GeSe8SiSn2 [Cmm2] was studied in MACE-MPA-0 (machine-learned potential), where its formation energy equals -0.07 eV/atom.
Within DFT (LDA), CIn [P63/mmc] is found to have a volume of 15.8 Å³/atom.
Within DFT-PBEsol, Mg6N2PSb [P4/mmm] is found to have a hole mass (harmonic mean over directions) of 0.226 m_e, a shear modulus (Hill average) of 70.61 GPa, a Young's modulus (Hill average) of 167.8 GPa, an elastic constant C11 of 172.1 GPa and an elastic constant C12 of 51.34 GPa.
Within PET-MAD-S 1.6 (machine-learned potential), MoVZn6 [P4/mmm] (+2.4% biaxial strain in the (100) plane, other dimensions held) is found to have an energy relative to the unstrained cell of 14.08 meV/atom and a mean in-plane stress, positive in tension of 6.551 GPa.
Zr3Mn3Bi2 [R32] was studied in SevenNet-0 (machine-learned potential), where its formation energy equals 0.07 eV/atom.
LiMn2NaO4 [P2] (-3% uniaxial strain along [001]) was studied in PBE+U, where its net magnetic moment equals 0.00 μB/atom.
Within DFT-HSE06, ZnZrO3 [R3c] is found to have a computed smallest direct gap of 5.342 eV.
Within DFT-PBEsol, rock salt lithium chloride (-2% biaxial strain in the (001) plane) is found to have a lowest optical phonon at the zone centre (negative if imaginary) of 164.4 cm⁻¹, a mean electronic relative permittivity of 3.105, a long-wavelength refractive index (mean over directions) of 1.762 and a birefringence (extraordinary less ordinary index) of 0.006. In experiments on unstrained LiCl (Fm-3m), the electronic permittivity is 2.75 and the refractive index is 1.662 (at 589.3 nm, immersion method).
Hf2S8TiZr [P2/m] (-1% biaxial strain in the (001) plane) was studied in DFT-PBE (remark: doubtful), where its mean electron effective mass equals 0.56 m_e.
Co2K2Nb4O13 [C2/m] was studied in DFT-r2SCAN, where its largest spin moment on one atom equals 2.680 μB.
NiPtZr2 [Amm2] (-1.5% biaxial strain in the (001) plane) was studied in DFT-PBE, where its density of states within about 0.2 eV of the Fermi level equals 0.572 states/eV per atom and its mean Fermi velocity equals 3.531 10⁵ m/s.
Within RPBE, CdMnTi2O6 [R-3] (R-3 order with 100% unlike pairs) is found to have a net magnetic moment of 0.50 μB/atom.
Within PET-OMAD-S (machine-learned potential), Ag2AuSn [Pmm2] (+1.6% biaxial strain in the (010) plane) is found to have a volume of 19.0 Å³/atom.
PdAu3 [C2/m] was studied in DFT-PBE, where its density of states within about 0.2 eV of the Fermi level equals 0.351 states/eV per atom.
Within MACE-MPA-0 (machine-learned potential), H4PtRb2 [I4/mmm] (on the lattice of K2PtH4) is found to have a shear modulus (Hill average) of 8.02 GPa, a Young's modulus (Hill average) of 21.94 GPa, an elastic constant C11 of 34.99 GPa, an elastic constant C12 of 22.57 GPa, an elastic constant C13 of 22.86 GPa and an elastic constant C33 of 41.70 GPa.
Within PBE+D3(BJ), Pt2SSeTe2 [P3m1] is found to have a density of states within about 0.2 eV of the Fermi level of 0.496 states/eV per atom.